As measured, unstrained BaSbO3 (breathing-distorted cubic perovskite, Fm-3m) has a smallest direct gap of 2.54 eV (powder, 300 K, diffuse reflectance spectroscopy). Within rev-vdW-DF2, BaSbO3 (R-3) (-2.25% biaxial strain in the (11-20) plane) is found to have a calculated direct band gap of 1.889 eV.

Cd2Zn3S4Se (R3m) was studied in r2SCAN0, where its calculated direct band gap equals 3.361 eV.

Within HSE06 hybrid DFT, tungsten trifluoride (WF3) (C2/m) (+2.4% biaxial strain in the (001) plane) is found to have a calculated direct band gap of 1.114 eV.

bulk Janus 3R-MoSSe (-0.75% biaxial strain in the (0001) plane) was studied in vdW-DF, where its calculated direct band gap equals 1.653 eV.

CsRbSrTe2O8 (R3m) was studied in HISS, where its calculated direct band gap equals 5.631 eV.

MgZn4SeTe4 (Imm2) was studied in M06-SX, where its calculated direct band gap equals 2.380 eV.

Within HSE06 hybrid DFT, Ba2MgSb2 (Cmc21) is found to have a calculated direct band gap of 1.529 eV.

In the lab, Al0.5In0.5N (alloy, wurtzite, P63mc) shows an optical gap of 2.56 eV (film, sputtered on sapphire, degenerate n-type 10^20-10^21 cm-3, Burstein-Moss shifted). Within DD-RSH-CAM, InAlN2 (R3m) (+1.6% biaxial strain in the (10-10) plane, other dimensions held) is found to have a calculated direct band gap of 1.819 eV.